Calculated properties

## β-SiC
PBE results
G_VRH: 184.8 GPa
E_Hill: 429.9 GPa
single-crystal elastic constant C11: 382.2 GPa
single-crystal elastic constant C12: 127.9 GPa
single-crystal elastic constant C44: 237.4 GPa
measured: shear modulus = 168.3 GPa (β, cubic), Young's modulus = 440 GPa (3C), C11 = 395 GPa (3C, single crystal), C12 = 142 GPa (zinc blende (3C, beta), quoted earlier experiment), C44 = 252 GPa (β (zincblende))

## Ruddlesden-Popper Sr2SnO4 (I4/mmm)
r2SCAN+rVV10 results
effective mass of electrons: 0.37 m_e

## Al4Sb3As (Amm2)
PBE+SOC results
remark: doubtful: it includes the strain energy of another functional's geometry
E_form: -0.24 eV atom⁻¹

## V6FeAu (Pm-3)
PBEsol results
DOS within ~0.2 eV of EF: 1.001 states/eV per atom